compound	symmetry	system	expt.	method	remark	result
Ca6CoCr5O24	I-4m2, No. 119	-	-	r2SCAN+U	-	K0 79 GPa
HfZr2PS4	R-3m, No. 166	-	-	DFT-r2SCAN	-	heat of formation -1.72 eV atom⁻¹
ZrCoAs	Pnma, No. 62	-	-	DFT-r2SCAN	-	heat of formation -0.86 eV atom⁻¹
Sr8Hf3Ge5O24	I4/mmm, No. 139	-	-	DFT-r2SCAN	-	volume 12.0 Å³/atom
NiCr7N8	P4/mmm	-	-	DFT-r2SCAN	-	volume 8.8 Å³/atom
GaAlSe2S	P-3m1, No. 164	-	-	r2SCAN+rVV10	-	heat of formation -0.87 eV atom⁻¹
CuV2O5	Pnma, No. 62	-	-	DFT-HSE06	-	computed bandgap 1.60 eV
InAl3Te6	P31	-	-	DFT-r2SCAN	-	elastic shear modulus 16 GPa; Young modulus 40 GPa
Bi2S3	C2/m	-	Bi2S3 (Pnma): formation enthalpy -143 kJ/mol (298 K)	r2SCAN+rVV10	-	heat of formation -0.39 eV atom⁻¹
Os2B3	Imm2, No. 44	-	-	DFT-r2SCAN	-	heat of formation 0.26 eV atom⁻¹
Cs3Ta2As4O12Cl	P2_1/c, No. 14	-	-	DFT-r2SCAN	-	total magnetic moment per atom 0.00 Bohr magnetons per atom
Sr13LuCu27PdO28	P1	-	-	B3LYP	-	computed bandgap 2.71 eV
GaAl3N4	I-42m, No. 121	(102) surface plane	-	DFT-r2SCAN	-	surface energy per unit area 2.40 J m-2
PtTcP8F24	P-43m	(211) surface	-	r2SCAN+rVV10	perhaps lowered by a distortion	surface energy per unit area 0.06 J m-2
RbNaNi2Ir2AlSi3	P4mm, No. 99	(001) surface plane, spin polarisation off	-	r2SCAN+rVV10	-	surface energy per unit area 0.20 J m-2
Zr2ON2	Fddd, No. 70	spin polarisation off	-	DFT-r2SCAN	-	computed bandgap 1.67 eV
AgIn(SO4)2	C2/m, No. 12	-	-	DFT-HSE06	-	computed bandgap 4.48 eV
LaTh	P4/mmm, No. 123	(001) surface plane	-	DFT-r2SCAN	-	adsorption energy of intact CH4 (r²SCAN) -0.07 eV
A-type Dy2O3	-	-	Dy2O3 (Ia-3): band gap 5.0 eV	DD-r2SCANH	4f levels left out	computed bandgap 6.72 eV
γ-InSe	R3m	-	-	the study of doping limits (r2SCAN+rVV10, against HSE06's band edges)	-	EF − EV at the p-type doping limit -0.37 eV
MgSc2Se4	P2_1/c, No. 14	-	MgSc2Se4 (Fd-3m): band gap 2.3 eV (powder, optical absorption)	DFT-HSE06	-	computed min. direct gap 2.14 eV
Ti8CN2	C2/m, No. 12	(001) surface plane	-	DFT-r2SCAN	-	Ead of H using r²SCAN -1.48 eV
PrClF2	R-3m, No. 166	-	-	r2SCAN+rVV10	-	heat of formation -3.91 eV atom⁻¹
KCr6Te8	P-3	-	-	a learned potential, on slabs that it relaxed and DFT didn't	-	area-weighted surface energy of the Wulff shape (MLIP-relaxed slabs, no DFT relaxation) 0.50 J m-2; surface area share of the dominant form in the equilibrium morphology (slabs relaxed by ML potential, not DFT) 49 %; flatness of the Wulff construction from slabs optimized with a machine-learned interatomic potential and not with DFT 1; elongation of the Wulff polyhedron based on surface slabs relaxed by a machine-learned force field instead of DFT 1.28; Wulff shape sphericity (MLIP-relaxed slabs, no DFT relaxation) 0.94